Formula  Space group  System  Theory  Remark  Result  observed
AgF$_{5}$Rb$_{2}$  P4/mmm  -  SevenNet-l3i5 (machine-learned potential)  -  VRH shear modulus G 6.52 GPa; Hill-averaged Young's modulus 17.32 GPa; stiffness matrix element C11 25.01 GPa; stiffness matrix element C12 5.04 GPa; stiffness matrix element C13 13.42 GPa; stiffness matrix element C33 54.77 GPa  -
BGaMo$_{2}$  P6$_{3}$/mmc  -  HSE  doubtful: it includes the strain energy of another functional's geometry  formation energy per atom -0.28 eV/atom  -
HfCu3S4  P-43m  -  r²SCAN-L  -  calculated band gap E$_{g}$ 0.00 eV  -
D022 VNi3  I4/mmm  -0.8% uniaxial strain along [001]  HSE  -  lowest q = 0 optical phonon frequency ν$_{opt}$ (minus sign if imaginary) 201.6 cm⁻¹  -
In$_{2}$O$_{5}$SeSr$_{3}$  P4/mmm  -  SevenNet-0 (machine-learned potential)  without LO-TO splitting  highest Γ-point phonon frequency 652 cm⁻¹  -
gamma-Ge3N4  Fd-3m  at 10 GPa  TM  -  average volume per atom 9.6 Å³ per atom  -
AuClO$_{2}$Sr$_{2}$  R$\bar{3}$m  -  r²SCAN+D3(BJ)  -  formation energy per atom -2.35 eV/atom  -
Al$_{5}$As$_{6}$Ga  P$\bar{4}$m2  -  HSE  -  calculated minimum vertical band gap 2.103 eV  -
CoHfZn  Cmcm  -  OFR2  -  average volume per atom 14.5 Å³ per atom  -
CuNb$_{2}$Ru  P4/mmm  -  HISS  -  D(E) averaged from about 0.2 eV below to about 0.2 eV above E$_{F}$ 0.622 states/eV per atom; average band velocity magnitude at E$_{F}$ 5.725 10⁵ m/s; VRH shear modulus G 59.52 GPa; Hill-averaged Young's modulus 163.9 GPa; stiffness matrix element C11 250.7 GPa; stiffness matrix element C12 195.7 GPa  -
BaHInSn  P3m1  -  HSE  -  calculated minimum vertical band gap 0.865 eV  -
In5P2As3  Cm  at 6 GPa  r²SCAN  -  lowest q = 0 optical phonon frequency ν$_{opt}$ (minus sign if imaginary) 44.32 cm⁻¹  -
AlLiO$_{4}$Zn$_{2}$  I$\bar{4}$2m  -  GGA-PBEsol  -  average volume per atom 10.9 Å³ per atom  -
ordered In$_{0.25}$Ga$_{0.75}$P$_{0.75}$Sb$_{0.25}$  Pm  +4.5% [010]/[100] shear strain  PBE0  -  calculated band gap E$_{g}$ 1.18 eV  -
Na2LaScSeS3  Pm  on the lattice of Na2YScSeS3  HSE  -  calculated minimum vertical band gap 2.564 eV  -
Ag$_{3}$Sn  I4/mmm  -  optB88-vdW  -  average volume per atom 20.1 Å³ per atom  Ag3Sn (Pmmn): volume = 18.49 Å³/atom (diffraction)